Computed values

| formula | space group | case | functional | remark | result | experiment |
|---|---|---|---|---|---|---|
| Cu4Zn2SiGeSe5S3 | P1 | - | PBEsol | - | mean atomic volume 19.8 Å³/atom | - |
| WTiSi3C5 | P3m1 | - | optB88-vdW | - | E_form 0.00 eV per atom | - |
| RbLiCdS2 | P3m1 | - | LDA | - | E_form -1.13 eV per atom | - |
| HfV3N2 | Amm2 | using the HfZr3N2 cell parameters | AM05 | - | net magnetization 0.09 μB per atom | - |
| Al2WO6 | P-31m | -3.6% biaxial strain in the (0001) plane | PBEsol | - | static dielectric constant 20.6 | - |
| Ta3Pd2 | I4/mmm | +2% (001) biaxial strain | r²SCAN | - | mean atomic volume 17.0 Å³/atom | - |
| CdZrAg | P6_3/mmc | - | r²SCAN | - | phonon contribution to the basal-plane electrical resistivity at 300 K 100.5 uOhm cm; ρ_ph(300 K) along c 14.90 uOhm cm; λ_ep 0.497; 300 K electron mean free path 4.891 nm | - |
| Sc2InYN4 | R-3m | - | PBEsol | - | direction-averaged hole mass m_h (harmonic mean) 0.403 m_0; Hill-averaged shear modulus G_H 120.0 GPa; E_VRH 297.8 GPa; C11 370.9 GPa; C12 109.0 GPa | - |
| LiTlRuH6 | P312 | - | r²SCAN | - | calculated energy band gap 1.39 eV | - |
| ScZrCu4Ga2 | P-6m2 | - | r2SCAN+SOC | - | E_form -0.39 eV per atom | - |
| Ta5Cu | P4/mmm | - | BEEF-vdW | - | calculated energy band gap 0.00 eV | - |
| WNi2Al | P6_3/mmc | - | OFR2 | - | near-Fermi-level density of states (DOS, window half-width ≈ 0.2 eV) 0.739 states/eV per atom | - |
| RbLi2SeCl | I4mm | - | vdW-DF2 | - | Hill-averaged shear modulus G_H 11.52 GPa; E_VRH 29.57 GPa; C11 51.90 GPa; C12 7.63 GPa; C13 13.55 GPa | - |
| PdSbAs | Pmn21 | +1.6% biaxial strain in the (001) plane, other dimensions held | r²SCAN | - | mean nearest-neighbor separation 2.574 Å; shortest Pd–neighbor distance in the first coordination shell 2.531 Å; longest Pd bond length in the first coordination shell 2.698 Å | - |
| LiTaSe3 | R3c | - | r2SCAN+D3(BJ)-ATM | doubtful | n_∞ (orientational average) 3.882 | - |
| SrNbNO2 | Ima2 | - | PBEsol | - | E_form -2.38 eV per atom | - |
| AuSiAs | R3m | - | optB88-vdW | - | C13 29.31 GPa; C33 276.7 GPa; C44 13.15 GPa; ν_H 0.289 | - |
| GaCuO2 | C2/m | - | SCAN+rVV10 | - | mean atomic volume 10.8 Å³/atom | GaCuO2 (R-3m): volume 11.32 Å³/atom (diffraction) |
| B3N2P | Imm2 | +2.4% biaxial strain in the (100) plane | r²SCAN | - | E_strained − E_unstrained 19.38 meV/atom; avg. in-plane stress (+ = tension) 16.45 GPa | - |
| GaAl2N3 | I-4m2 | uniaxial strain ∥ [001]: -4.5% | GLLB-SC | - | calculated energy band gap 5.12 eV | GaAl2N3 (alloy, P63mc): band gap 4.87 eV (film, optical transmittance and reflectance) |
| Cs4TeSeS4 | Cm | - | PBEsol | doubtful | orientationally averaged electronic relative permittivity ε_r,∞ 5.314; n_∞ (orientational average) 2.305 | - |
| InNiF6 | R-3 | uniaxial strain ∥ [0001]: +3% | PBEsol | - | net magnetization 0.12 μB per atom | - |
| CaMnF6 | R-3 | uniaxial strain ∥ [0001]: -3% | LDA | - | maximum site-projected spin moment 2.786 μB | - |
| PdIn | Pm-3m | -1% (111) biaxial strain | PET-MAD-S 1.6 (machine-learned potential) | - | mean atomic volume 17.3 Å³/atom | - |